Calculated properties

| Formula | Symmetry | Case | Theory | Remark | Result | experiment |
|---|---|---|---|---|---|---|
| MoTi4GeSi2 | Imm2 | - | r2SCAN | - | electronic DOS in a window of about ±0.4 eV centered on the Fermi energy 0.615 states/eV per atom | - |
| AgAuPt7Pd2 | Cm | +1% biaxial strain in the (010) plane | PBEsol | - | volume 15.3 Å3/atom | - |
| SnNbHf2 | Cmcm | - | PBEsol | - | B_0 134 GPa | - |
| MAX-phase AlCr2C | - | - | SevenNet-0 (machine-learned potential) | - | Voigt–Reuss–Hill shear modulus 46.52 GPa; Hill Young's modulus E_H 128.4 GPa; second-order elastic constant C11 219.7 GPa; second-order elastic constant C12 143.3 GPa; second-order elastic constant C13 152.9 GPa; second-order elastic constant C33 295.2 GPa | shear modulus 116 GPa (211 MAX phase), Young's modulus 288 GPa (211 MAX phase) |
| Al6N2P3As | Cm | - | PBEsol | doubtful: the gap is so narrow that the bands may be inverted | CBM effective mass 0.16 m_e | - |
| CrFBr2 | Immm | on the lattice of CrFCl2 | rev-vdW-DF2 | - | average nearest-neighbor distance ⟨d_NN⟩ 2.182 Å; mean bond length between the Br site and its 2 nearest neighbours 2.440 Å | - |
| Mg2Pb2Zn3S7 | Cm | - | r2SCAN | - | direction-averaged hole mass m_h (harmonic mean) 1.464 m_e | - |
| CdRb2SiTe4 | I-42m | - | r2SCAN | - | E_form -0.76 eV/atom | - |
| PbH3BCl5NSi | P21/m | - | r2SCAN+D3(BJ) | - | mean bond length between the Pb site and its 3 nearest neighbours 1.734 Å | - |
| NpN2 | Fm-3m | - | PBEsol+SOC | doubtful | electronic DOS in a window of about ±0.2 eV centered on the Fermi energy 1.082 states/eV per atom; maximum local spin moment 0.052 Bohr magnetons; highest atom-resolved orbital moment m_L in absolute value 0.052 Bohr magnetons | - |
| AlScPAs | Cm | - | r2SCAN | - | CBM effective mass 0.38 m_e | - |
| MnCsC3N3 | Fm-3m | -0.75% uniaxial strain along [111] | PBEsol+SOC | - | electronic DOS in a window of about ±0.4 eV centered on the Fermi energy 0.233 states/eV per atom; maximum local spin moment 1.442 Bohr magnetons; highest atom-resolved orbital moment m_L in absolute value 0.037 Bohr magnetons | - |
| orthorhombic Sr2Si | - | - | r2SCAN | - | direction-averaged hole mass m_h (harmonic mean) 0.360 m_e | - |
| tetrataenite (NiFe) | - | +2.4% uniaxial strain along [001] | N12-SX | - | electronic DOS in a window of about ±0.2 eV centered on the Fermi energy 0.361 states/eV per atom; DOS spin polarization near E_F -46.68 %; maximum local spin moment 2.809 Bohr magnetons | unstrained NiFe (alloy, Fm-3m): ordered moment 2.6 μB (for Fe, neutron diffuse scattering) |
| SiP2O7 | P63/m | +2% biaxial strain in the (0001) plane | MACE-MPA-0 (machine-learned potential) | - | volume 12.4 Å3/atom | unstrained SiP2O7 (P21/c): volume 11.01 Å³/atom (diffraction) |
| In3ZnCo8Mn4 | Pm-3m | -0.5% biaxial strain in the (110) plane | PBEsol | - | mass per unit volume 9.348 g/cm³; average nearest-neighbor distance ⟨d_NN⟩ 2.460 Å; shortest Mn–X distance (X in the first shell) 2.472 Å; maximum distance from Mn to its first-shell neighbors 2.907 Å; relative change in the (110) interplanar spacing 0.365 % | - |